DFT results

The (101) facet of monoclinic ordered In₀.₂Al₀.₈As (space group P2₁) was studied in r2SCAN+rVV10, where its γ_surf equals 0.8 J m⁻². triclinic Sr₄Ag₂HgCd₃V₆O₂₄ (space group P1) was studied in r2SCAN, where its net magnetization equals 0.0 μ_B/atom. cubic RbRu(CN)₃ (space group Fm-3m) was studied in r2SCAN+rVV10, where its differential Raman cross-section per unit volume of the most intense peak between 1800 and 2800 cm⁻¹ equals 4517.2 10⁻⁹ per cm and steradian. Within r2SCAN, triclinic GaVO₄ (space group P-1) is found to have a volume per atom of 10 Å3/atom. Within HSE06, orthorhombic Te₂O₅ (space group P2₁2₁2) is found to have a computed smallest direct gap of 3.31 eV, a calculated density of 5.45 g/cm^3 and an energy above the lowest-energy combination of other phases of -9 meV atom⁻¹. In experiments on Te2O5 (P21), the density is 5.69 g/cm³. monoclinic Hg(IO₃)₂ (space group P2₁) was studied in an optimally tuned hybrid (PBE-based, with a spin-orbit correction), where its computed lowest direct band gap minus fundamental band gap from the optimally tuned hybrid equals 0.08 eV. The (221) facet of cubic NaMg₄Ag₃Sb₄ (space group P-43m) was studied in r2SCAN+rVV10, where its γ_surf equals 0.7 J m⁻². Lu4Ga2O9 (space group P21/c) was studied in HSE06, where its volume per atom equals 13 Å3/atom. cubic Nb₇In (space group Im-3m) was studied in r2SCAN+rVV10, where its net magnetization equals 0.0 μ_B/atom. Within r2SCAN, orthorhombic Mo₅Si₂As (space group Fmmm) is found to have a net magnetization of 0.0 μ_B/atom. Within r2SCAN+U, orthorhombic BaYCu₁₁O₈ (space group P222₁) is found to have a volume per atom of 14 Å3/atom. tetragonal Zn₂Al₂Ge (space group I4/mmm) was studied in vdW-DF-cx, where its calculated density equals 5.34 g/cm^3 and its DOS(E_F) equals 0.384 per eV per atom. Within r2SCAN+D4, the (101) facet of orthorhombic SbTeBr (space group Pnma) is found to have a γ_surf of 0.2 J m⁻². Within Boltzmann equation in the hybrid HSE06, with W's mass set to 88.9, hexagonal ordered W₀.₅Mo₀.₅N₂ (space group P-6m2) (temperature: 300, grain: 20, mass of: W, mass: 88.9) is found to have an average lattice thermal conductivity at 300 K from the Boltzmann transport equation (HSE06, mass of one element changed) of 168.68 W/(m K), a lattice thermal conductivity along the most conductive direction at 300 K from the Boltzmann transport equation (HSE06, atomic mass of one element changed) of 169.96 W/(m K), a HSE06 Boltzmann-transport lattice thermal conductivity κ_l along the poorest-conducting direction at 300 K after mass substitution on one element of 168.04 W/(m K), a κ_L,max/κ_L,min at 300 K (HSE06 phonon BTE, mass of one element altered) of 1.01, an average isotopically pure lattice thermal conductivity at 300 K (BTE, HSE06, atomic mass of one element changed) of 216.47 W/(m K) and a mean relative phonon linewidth at 300 K (BTE, HSE06, one element's mass changed) of 0.20 %. Within B3LYP, Ca2TiO4 (space group I4/mmm) is found to have a volume per atom of 13 Å3/atom. rock-salt MgS (space group Fm-3m) (temperature: 300) was studied in r2SCAN, where its κ_L along the highest-κ direction at 300 K (r2SCAN, BTE) equals 16.96 W/(m K), its Tr(κ_L)/3 of the isotopically pure material at 300 K (BTE, r2SCAN functional) equals 17.87 W/(m K), its fractional four-phonon contribution to the inverse lifetime of heat-carrying phonons at 300 K from Boltzmann transport theory at the r2SCAN level equals 21.1 %, its phonon mean free path at 50% cumulative lattice thermal conductivity at 300 K (BTE, r2SCAN) equals 18.1 nm, its lattice thermal conductivity along the a axis at 300 K from the Boltzmann transport equation with r2SCAN equals 16.96 W/(m K) and its κ_lat,b (300 K, BTE, r2SCAN) equals 16.96 W/(m K). Within r2SCAN, the (13-40) facet of hexagonal Tl₃BSe₃ (space group P6₃/m) is found to have a γ_surf of 0.0 J m⁻². trigonal Pd₃P₂Se₆S₂ (space group P-3m1) was studied in HSE06, where its computed E_g equals 2.1 eV. Rb4Hf4Ge3O16 (space group P1) (gap: HSE06, wavelength: 420, thickness: 500) was studied in r2SCAN with independent particles and HSE06's gap, where its variation of the optical absorption onset with polarisation equals 0.09 eV, its abs. coeff. (420 nm) equals 0.00 per μm, its photovoltaic efficiency limit for an absorber thickness of 500 nm equals 0.0 %, its high-frequency dielectric constant ε_∞ in the independent-particle approximation equals 2.64 and its ν_d equals 42.7. monoclinic As₂S₃ (space group C2/c) was studied in DD-r2SCANH with spin-orbit coupling, where its computed E_g equals 2.7 eV. Measurements on As2S3 (monoclinic alpha (orpiment), P21/c) find a band gap of 2.7 eV (optical absorption). B2 ScCu (space group Pm-3m) was studied in r2SCAN+rVV10, where its second-highest principal plasma energy divided by the highest equals 1, its solar-weighted absorptance of a planar surface equals 39 % and its daylight transmittance at a film thickness of 10 nm equals 54 %. Within r2SCAN, hexagonal Y₂Os₃Si (space group P6₃/mmc) is found to have a bulk modulus B of 187 GPa. cubic Hf₂TaCo₂₀B₆ (space group Fm-3m) was studied in r2SCAN, where its net magnetization equals 0.8 μ_B/atom. Within r2SCAN, tetragonal HfTaWB₂ (space group P4/mbm) is found to have a bulk modulus B of 261 GPa. Within r2SCAN+U, NiGe2O5 (space group R3) is found to have a site magnetic moment (max.) of 1.70 μB, a saturation magnetization of 0.00 T and a FM stabilisation energy against the most favourable competing order of -10.9 meV per magnetic atom. Within PBEsol, with the gap widened to HSE06's, trigonal InGeSe (space group P-3m1) (carriers: electrons) is found to have an electronic part of the relative permittivity after widening the bandgap to that of HSE06 of 9.4 and a static dielectric constant with the band gap corrected to the HSE06 value of 11.3. Within r2SCAN+rVV10, the (100) facet of arsenopyrite-type FeAsSe (treated as non-magnetic) is found to have a γ_surf of 1.2 J m⁻². monoclinic NbO₂I (space group Cm) was studied in G0W0 with spin-orbit coupling, where its computed E_g equals 2.6 eV. cubic RbKBi₂O₆ (space group Fm-3m) was studied in r2SCAN, where its majority-minus-minority spin polarisation of the current equals 0.00 %, its ω_p,min over all directions equals 2.45 eV, its maximum directional plasma frequency ω_p,max equals 2.45 eV, its ρλ product equals 33.3 10⁻¹⁶ Ω m², its product of bulk resistivity and mean free path along the most favourable axis equals 33.3 10⁻¹⁶ Ω m² and its product of bulk resistivity and mean free path along the least favourable axis equals 33.3 10⁻¹⁶ Ω m². Ba2PdO2F2 (space group I4/mmm) was studied in Meep, on r2SCAN, where its WGP extinction ratio at 365 nm equals 5.2 dB and its wire-grid transmittance T at λ = 365 nm equals 81 %. rhombohedral MgTi(BO₃)₂ (space group R-3) was studied in r2SCAN, where its modulus of rigidity equals 95 GPa and its modulus of elasticity in tension equals 238 GPa. Within r2SCANh, Ba4Zr3TiO12 (space group I4mm) is found to have a computed E_g of 4.0 eV.